- ordered Si₀.₅Ge₀.₅ (Cmc2₁): PBEsol volume 21.2 Å³/atom
- CrAuO₂ (R3̄m): PBE volume 12.4 Å³/atom
- Ga3AlB2AsSb5 (Cm): LDA volume 23.2 Å³/atom
- Cu (copper): PBEsol volume 11.3 Å³/atom [observed: volume 11.79 Å³/atom (293 K, diffraction)]
- Zn₃HgMgS₅ (R3m): PET-OMAD-S (machine-learned potential) volume 21.0 Å³/atom
- Ba2TeSe (P4/mmm): PBEsol volume 38.9 Å³/atom
- ordered Mo₀.₅W₀.₅O₃ (P4mm): CHGNet 0.3.0 (machine-learned potential) volume 14.5 Å³/atom
- TaC (tantalum(IV) carbide) (Immm): PBEsol volume 11.0 Å³/atom [observed: TaC (Fm-3m): volume 11.04 Å³/atom (diffraction)]
- GaIn₂AlTe₄ (I422): PBEsol volume 27.9 Å³/atom
- Co2TiSnO6 (R3): MACE-MPA-0 (machine-learned potential) volume 11.3 Å³/atom
- PtHfSe₄ (C2/m): PET-MAD-S 1.6+D3(BJ) (machine-learned potential) volume 23.5 Å³/atom
- ZnHg₂Te₃ (Imm2): r2SCAN volume 33.0 Å³/atom